Computed values

Within DFT (PBE), K₂TiSiO₅ (space group C2/m) (compare: mixture) is found to have a DFT-PBE atomic volume of 18.85 Å³/atom and a formation energy (DFT-PBE) of -2.596 eV/atom.
Within hybrid DFT (HSE06), Cs₂CuRhI₆ (space group Fm3̄m) is found to have a calculated electronic band gap of 0.42 eV.
CaGaN (space group P4/nmm) was studied in DFT (r2SCAN), where its atomic volume equals 15.8 Å³/atom. In experiments on it, the volume is 16.05 Å³/atom (diffraction).
BaSrHf2Te6 (space group Pmc21) was studied in hybrid DFT (HSE06), where its calculated direct gap E_g^dir equals 0.26 eV.
Within DFT (r2SCAN), GdB₂ (space group C2/m) is found to have a calculated density of 7.62 g/cc, an E_hull (compound itself excluded from the hull) of 112 meV atom⁻¹, a cohesive energy of 5.94 eV/atom and a DOS(E_F) of 0.34 per eV per atom. In the lab, GdB2 (hexagonal, P6/mmm) shows a density of 7.92 g/cm³ (theoretical density).
Within DFT (r2SCAN), BaIr₂B₂C (space group I4/mmm) is found to have a net magnetization of 0.05 μB/atom.
Within r2SCAN+rVV10, Ca₂ScInSe₄ (space group Cmmm) is found to have a calculated density of 4.51 g/cc, an E_hull (compound itself excluded from the hull) of 49 meV atom⁻¹ and a cohesive energy of 4.58 eV/atom.
NaCu(CN)₂ (space group P3m1) was studied in DFT (r2SCAN), where its calculated electronic band gap equals 1.94 eV.
MgNiO₂ (space group P4/mmm) was studied in hybrid DFT (HSE06), where its net magnetization equals 0.00 μB/atom.
Within DFT (PBE), TmPtAl (space group Pnma) is found to have a ΔH_f of -1.17 eV/atom.
Cu4Mn7O16 (space group P2/m) was studied in DFT (r2SCAN), where its ΔH_f equals -1.67 eV/atom.
CsAu3P2H2 (space group P-3m1) was studied in hybrid DFT (HSE06), where its calculated direct gap E_g^dir equals 2.68 eV.
Within DFT (r2SCAN), LuMnFeO₄ (space group Imma) is found to have a net magnetization of 0.00 μB/atom.
Within DFT (r2SCAN), Sc₇Cu₂Te₂ (space group Imm2) is found to have a modulus of rigidity of 40 GPa and a Young's modulus of 102 GPa.
Within DFT (r2SCAN), Ti2MoAl (space group I4/mmm) is found to have a compression modulus of 156 GPa.
Within hybrid DFT (HSE06), SrCa₂P₂ (space group P3̄m1) is found to have a calculated electronic band gap of 2.32 eV.